Compound & Symmetry & Case & Method & Volume per atom [A^3/atom] & measured \\
\hline
tetragonal TiZrCaSrO$_{6}$ & P$\bar{4}$2$_{1}$m, #113 & - & LDA & 12.0 & - \\
orthorhombic Ni$_{2}$Ge & - & (100)-plane biaxial strain: +0.5% & PET-MAD-S 1.6 (machine-learned potential) & 11.6 & - \\
tetragonal Pt$_{2}$Si & I4/mmm, #139 & uniaxially strained by +0.5% along [001] & CHGNet 0.3.0 (machine-learned potential) & 15.8 & unstrained Pt2Si (I4/mmm): volume = 15.49 Å³/atom (diffraction) \\
LaYO3 & Cm & - & MACE-MPA-0 (machine-learned potential) & 15.5 & - \\